| crystal | space group | system | measured | functional | result |
|---|---|---|---|---|---|
| Zr<sub>3</sub>O | P6<sub>3</sub>22, No. 182 | - | Zr3O (R-3c): volume 17.83 Å³/atom (diffraction) | DFT-PBEsol | volume 17 A^3/atom |
| YInB<sub>2</sub>N<sub>4</sub> | P2/m, No. 10 | - | - | HSE06@PBE | calculated minimum direct energy gap 3.397 eV |
| SnPtSe<sub>4</sub> | - | ultrathin sheet, +1.5% in-plane biaxial strain | - | DFT-PBE | calculated minimum direct energy gap 1.347 eV |
| ordered Sn<sub>0.2</sub>Si<sub>0.8</sub>C | P3m1, No. 156 | - | - | SCAN | CBM effective mass 0.34 m_0 |